Simulation summary

Within DFT-r2SCAN, orthorhombic Cd₃MgBa₂Ge₄ (space group C222) ((001) biaxial strain, ε = -1%) is found to have a mean atomic volume of 25 Å3/atom.
Within optB88-vdW, trigonal SnTlAgF₆ (space group P312) is found to have a mean atomic volume of 20 Å3/atom.
tetragonal NbBa₂O₄ (space group I4/mmm) was studied in DFT-HSE06, where its mean atomic volume equals 16 Å3/atom.
Pt2Mo-type Ni₂V ((001) biaxial strain, ε = -1.6%) was studied in DFT-r2SCAN, where its mean atomic volume equals 11 Å3/atom. Measurements on unstrained Ni2V (Immm) find a volume of 11.57 Å³/atom (diffraction).
Within DFT-PBEsol, hexagonal BiSnCu (space group P6₃mc) is found to have a mean atomic volume of 24 Å3/atom.
Within rVV10, orthorhombic PNO₂F₆ (space group Cmmm) (remark: doubtful: two programs disagree under rVV10) is found to have a mean atomic volume of 12 Å3/atom.
Within SCAN+rVV10, rutile titania is found to have a mean atomic volume of 10 Å3/atom. Experiment gives it a volume of 10.40 Å³/atom (diffraction).
Hf4CoP (space group I422) was studied in PET-OMat-S (machine-learned potential), where its mean atomic volume equals 18 Å3/atom.
cubic RuNb₃ (space group Fm3̄m) was studied in PET-MAD-S 1.6 (machine-learned potential), where its mean atomic volume equals 17 Å3/atom.
Within DFT-PBEsol, orthorhombic Co₂V (space group Immm) is found to have a mean atomic volume of 11 Å3/atom.
tetragonal GaCuV₂ (space group P4/mmm) was studied in DFT (LDA), where its mean atomic volume equals 12 Å3/atom.
Within DFT-r2SCAN, Hf2LiGa (space group Fm-3m) is found to have a mean atomic volume of 18 Å3/atom.